LAK gives a neutral Al vacancy in Al4Sb3P (P-43m) (32-atom cell, from the pure elements) (remark: doubtful: it includes the strain energy of another functional's geometry) a defect formation energy of 2.69 eV. rev-vdW-DF2 predicts that a sheet of CrOCl (Pmmn) (1 layer) has an energy of formation of -1.69 eV per atom. DFT (r2SCAN) predicts that selenium on the chlorine site in Na$_{6}$O$_{2}$BrCl (Fm$\bar{3}$m) (1 of 4 replaced) has a lattice constant a of 9.007 Å, a mean distance from the doped site to its 12 nearest neighbours of 3.118 Å and a change in volume per atom of 0.532 %. DFT (PBEsol) gives the GeSiO$_{4}$ (001) surface (P2$_{1}$) (21.1 Å thick film) a computed band gap of 2.64 eV. DFT (PBEsol) predicts that the (001) surface of beta-Sn (I41/amd) (6.3 Å film) (remark: doubtful) has a work function of 4.10 eV. In experiments on Sn (I41/amd), the work function is 4.3 eV (clean surface). r²SCAN+rVV10 predicts that tantalum on the tin site in SnSSe (P$\bar{3}$m1) (12.5% Ta-doped) (remark: doubtful: the moment doesn't fit the electron count, so bands are partly filled on this k-mesh) has a computed widest gap near the Fermi level of 0.342 eV and a computed gap between filled and empty levels of 0.000 eV. When SnSSe (alloy, P-3m1) is measured, the band gap is 1.59 eV (nanostructure, diffuse reflectance). DFT (PBEsol) gives a (100)-oriented surface of platinum indium arsenide (Pt$_{2}$InAs) (Pmn2$_{1}$) (7.4 Å thick film) a density of states within about 0.2 eV of the Fermi level of 0.380 states/eV per atom. DFT (r2SCAN) predicts that intermetallic Zr$_{3}$Ga$_{2}$ (P4/mbm) has a density of states within about 0.2 eV of the Fermi level of 1.014 states/eV per atom.